Calculated properties

r2SCAN+D3(BJ) predicts that Sn4N4At3Br (Fmm2) has a computed min. direct gap of 0.724 eV.
AM05 predicts that Sr2Sn4Sb3As (Cm) (remark: doubtful: the gap is so narrow that the bands may be crossed or inverted) has a computed min. direct gap of 0.270 eV.
rVV10 gives Mg2PbSiSb4 (I-4) a computed min. direct gap of 0.237 eV.
HSE06 hybrid DFT predicts that MgHgZnTe3 (Pmm2) has a computed min. direct gap of 1.421 eV.
DFT-LDA gives Ba2LaNbO6 (R-3) a computed min. direct gap of 3.178 eV.
DD-r2SCANH gives MgGa2SiP4 (I-42m) a computed min. direct gap of 2.361 eV.
GW (G0W0@r2SCAN) predicts that Mg5Se3Te2 (Imm2) has a computed min. direct gap of 3.529 eV.
HSE06 hybrid DFT gives MgTiTeO6 (P312) a computed min. direct gap of 4.318 eV, a G_H of 64.58 GPa, an isotropic Young's modulus in the Voigt–Reuss–Hill (VRH) scheme of 165.9 GPa, a c11 of 294.0 GPa, a c12 of 134.3 GPa and a c13 of 56.40 GPa.
HSE06 hybrid DFT gives TlPS3 (Immm) a computed min. direct gap of 2.737 eV.
HISS predicts that CdHgSe2 (R3m) has a computed min. direct gap of 0.820 eV.
B1WC predicts that CaSnN2 (I-42d) has a computed min. direct gap of 2.380 eV. In the lab, CaSnN2 (R-3m) shows a band gap of 2.3 eV (UV-vis diffuse reflectance).
HSE06 hybrid DFT predicts that SrMg5P4 (P-3m1) has a computed min. direct gap of 2.652 eV and an orientationally averaged effective hole mass (harmonic average) of 0.332 m0.
HSE06 hybrid DFT predicts that Mg2CuN2 (C2/m) has a computed min. direct gap of 1.464 eV.
RS-DDH predicts that Sc2InN3 (Pmmm) has a computed min. direct gap of 1.647 eV.
CAM-B3LYP+SOC predicts that Ga2NAs (P-4m2) has a computed min. direct gap of 3.103 eV.
HSE06 hybrid DFT predicts that In4BP5 (R3m) (on the lattice of Ga4BP5) (remark: doubtful) has a computed min. direct gap of 0.527 eV.
DFT (PBEsol) gives CaY2O4 (Cmcm) a computed min. direct gap of 3.216 eV.
r2SCAN meta-GGA gives CuAu-type copper indium telluride a computed min. direct gap of 0.308 eV. As measured, CuInTe2 (chalcopyrite, I-42d) has a band gap of 0.95 eV (298 K).
HSE06 hybrid DFT predicts that In2TeS (Pmn21) has a computed min. direct gap of 1.714 eV.
r2SCAN meta-GGA predicts that B1 aluminum nitride (+1% biaxial strain in the (001) plane) has a computed min. direct gap of 6.384 eV. Experimentally, AlN (F-43m) has a smallest direct gap of 5.93 eV (film, spectroscopic ellipsometry).
DSH predicts that SiO2 (Pna21) has a computed min. direct gap of 10.89 eV. When SiO2 (P42/mnm) is measured, the optical gap is 8.75 eV (single crystal, 290 K, optical absorption threshold).
HSE06 hybrid DFT gives LuSbO4 (P21/c) a computed min. direct gap of 3.907 eV.
r2SCAN meta-GGA gives half-Heusler ZrCoBi (+1% uniaxial strain along [110]) a computed min. direct gap of 1.867 eV.
HSE06 hybrid DFT gives Be3CdSeTe3 (R3m) a computed min. direct gap of 1.742 eV and an orientationally averaged effective hole mass (harmonic average) of 0.371 m0.